Within DSH, HfSn2GeO8 [Immm] is found to have a calculated E_g (direct) of 4.547 eV. Al3B2As5 [R3m] was studied in HSE, where its calculated E_g (direct) equals 1.272 eV. Within HSE, monoclinic Ca2AlGeP [P21/m] is found to have a calculated E_g (direct) of 0.442 eV and a hole eff. mass (directional harmonic avg.) of 0.230 m₀. ZrS2 [R-3m] was studied in TASK, where its calculated E_g (direct) equals 2.283 eV. monoclinic Si2SnGe [Cc] (uniaxial strain ∥ [001]: +2%, transverse dimensions constant) was studied in LAK, where its calculated E_g (direct) equals 1.109 eV. orthorhombic MgLuAlO4 [Imma] was studied in TM, where its calculated E_g (direct) equals 3.045 eV. Within r2SCANh, Cd4SSe3 [Pm] (+1.6% biaxial strain in the (001) plane, other dimensions held) is found to have a calculated E_g (direct) of 1.596 eV. Within AM05, zinc blende cadmium selenide [F-43m] is found to have a calculated E_g (direct) of 0.686 eV. In experiments on CdSe (F-43m), the band gap is 1.7 eV (zincblende, 300 K). Within r2SCANh, hexagonal TiClI3 [P63mc] (P = 6 GPa) is found to have a calculated E_g (direct) of 2.027 eV. rhombohedral SrLa2SnO6 [R3] (keeping the CaLa2SnO6 lattice) was studied in LDA, where its calculated E_g (direct) equals 4.374 eV. rhombohedral Li2AgBiBr6 [R3] (biaxial ε_∥ = +2%, (0001) plane) was studied in HSE, where its calculated E_g (direct) equals 3.970 eV. Within DD-r2SCANH, scheelite scandium vanadate (biaxial ε_∥ = +0.75%, (001) plane) is found to have a calculated E_g (direct) of 4.363 eV. As measured, unstrained ScVO4 (I41/amd) has an optical gap of 3.49 eV (77 K, lowest band of the luminescence excitation spectrum). orthorhombic Hf2N2S [Immm] (under uniaxial strain of -1.2% in the [010] direction) was studied in r²SCAN, where its calculated E_g (direct) equals 2.536 eV. PtO2 [P63mc] (+2% biaxial strain in the (0001) plane) was studied in HSE06+D3(BJ), where its calculated E_g (direct) equals 3.513 eV. triclinic GaPOS3 [P1] (under uniaxial strain of -1.2% in the [001] direction) was studied in GGA-PBEsol, where its calculated E_g (direct) equals 2.958 eV. Within HISS+SOC, tetragonal AgCuTl2Te4 [I-4] (remark: doubtful: the gap is so narrow that the bands may be crossed or inverted) is found to have a calculated E_g (direct) of 0.106 eV.